At the PBE level, Zr2TiSiO8 (I-4) shows a density ρ of 5.086 g/cm3, an avg. NN distance rNN of 1.833 angstrom, a unit cell dimension a of 4.890 angstrom, a c-axis length of 10.55 angstrom and a ⟨d⟩ from the Ti site to its 4 NNs of 1.861 angstrom.
According to LDA, Pt2Ru2GeSi (R3m) has a calculated band gap of 0.00 eV.
At the LDA level, SiSn (Pm-3m) (remark: doubtful: it includes the strain energy of another functional's geometry) shows an E_form of 0.41 eV atom⁻¹.
According to PBE, Ag2Hg (P6/mmm) (remark: doubtful) has a ⟨vF⟩ of 10.94 10⁵ m/s.
As measured, unstrained CoSbS (Pbca) has a band gap of 0.62 eV (single crystal, 10 K, absorption edge in optical conductivity). At the GLLB-SC level, CoSbS (P213) (-1% uniaxial strain along [001]) shows a calculated band gap of 0.78 eV.
According to PET-OMat-S (machine-learned potential), Fe6PdSn4 (R-3m) has a wavenumber of the lowest-lying optical phonon at the Brillouin zone centre (negative if imaginary) of -62.39 1/cm.
According to PBE, Li2O (Fm-3m) (+3.6% equibiaxial strain in (001)) has a strain energy per atom of 12.70 meV atom⁻¹ and a mean in-plane stress (negative in compression) of 6.983 GPa.
At the rSCAN level, CoNi2B3 (C2/m) (at a pressure of 6 GPa) shows a density of states N(E) averaged over approximately EF ± 0.4 eV of 0.335 states/eV per atom.
According to MACE-MPA-0 (machine-learned potential), Co3CuTe4 (P2/m) has an incompressibility of 86 GPa.
According to LDA, AlBiFe2O6 (R3) (using the TiBiFe2O6 cell parameters) has a maximum spin magnetic moment on a single atom of 3.550 μ_B.
According to rev-vdW-DF2, HgPbSSe (P3m1) has an average volume per atom of 32.7 A^3/atom.
According to revPBE+D3(BJ), hcp Au (P63/mmc) has a wavenumber of the lowest-lying optical phonon at the Brillouin zone centre (negative if imaginary) of 44.91 1/cm.